Calculated properties

Experiment gives TiS2 (P-3m1) an optical gap of 0.7 eV (C6, 298 K, Ti1+xS2, x near 0). Within HSE06, 1T-TiS2 is found to have a computed VBM–CBM gap of 0.62 eV. When ThNF (R-3m) is measured, the band gap is 3.0 eV (approximate experimental value). Within HSE06, ThNF (P4/nmm) is found to have a computed VBM–CBM gap of 3.62 eV. K4PdSn4 (P42/n) was studied in PBE, where its computed VBM–CBM gap equals 0.48 eV. As measured, LaLuO3 (Pnma) has an optical gap of 5.6 eV (at an unstated temperature, on a single crystal). Within HSE06, monoclinic LaLuO3 (lanthanum lutetium oxide) (No. 12) is found to have a computed VBM–CBM gap of 5.35 eV. Rb2CuSb (Cmcm) was studied in an optimally tuned hybrid with spin-orbit coupling, where its computed VBM–CBM gap equals 2.35 eV. Within r2SCAN, trigonal Sr-Ca-Cd-Pb compound SrCa2CdPb2 (No. 164) is found to have a computed VBM–CBM gap of 0.00 eV. In experiments on SrAl2O4 (P21), the optical gap is 6.5 eV (onset of fundamental absorption in VUV spectra). monoclinic SrAl2O4 (strontium aluminum oxide) (No. 7) was studied in HSE06, where its computed VBM–CBM gap equals 5.64 eV. Within HSE06, rhombohedral Al2SiCN2 (No. 160) is found to have a computed VBM–CBM gap of 3.11 eV. rhombohedral MgSiH3F9 (No. 146) was studied in r2SCAN, where its computed VBM–CBM gap equals 8.59 eV. Experiment gives LiBO2 (P21/c) an optical gap of 7.56 eV (vacuum-UV transmission cutoff). LiBO2 (R-3m) was studied in PBE0, where its computed VBM–CBM gap equals 10.77 eV. Within r2SCANh, rhombohedral Ca2TiSnO6 (calcium titanium tin oxide) (No. 146) is found to have a computed VBM–CBM gap of 4.68 eV. monoclinic LiNbI2Br4 (No. 12) was studied in HSEsol, where its computed VBM–CBM gap equals 1.77 eV. tetragonal K2CrCl4 (potassium chromium chloride) (No. 123) was studied in r2SCAN+U+rVV10, where its computed VBM–CBM gap equals 3.16 eV. Within HSE06, cubic Ba4As3 (barium arsenide) (No. 220) is found to have a computed VBM–CBM gap of 0.00 eV. orthorhombic AgTaI6 (silver tantalum iodide) (No. 20) was studied in r2SCAN+rVV10, where its computed VBM–CBM gap equals 0.91 eV. Within r2SCAN, ScF3 (Pm-3m) is found to have a computed VBM–CBM gap of 6.98 eV. Within HSE06, NaAlS2 (I-42d) is found to have a computed VBM–CBM gap of 4.77 eV. Within r2SCAN+rVV10, tetragonal BaPd2Sb2 (barium palladium antimonide) (No. 139) is found to have a computed VBM–CBM gap of 0.00 eV. Within r2SCAN+rVV10, tetragonal Ag4(AsO4)Cl (No. 82) is found to have a computed VBM–CBM gap of 0.63 eV. Within r2SCAN, monoclinic NaCuZnS2 (sodium copper zinc sulfide) (No. 10) is found to have a computed VBM–CBM gap of 1.40 eV. cubic Ni5Co4Se8 (nickel cobalt selenide) (No. 216) was studied in PBE, where its computed VBM–CBM gap equals 0.00 eV. tetragonal Na2TiN2 (sodium titanium nitride) (No. 132) was studied in HSEsol, where its computed VBM–CBM gap equals 3.01 eV. tetragonal KCuS (potassium copper sulfide) (No. 129) was studied in r2SCAN, where its computed VBM–CBM gap equals 0.93 eV. orthorhombic CsVN2 (cesium vanadium nitride) (No. 64) was studied in HSE06, where its computed VBM–CBM gap equals 1.92 eV.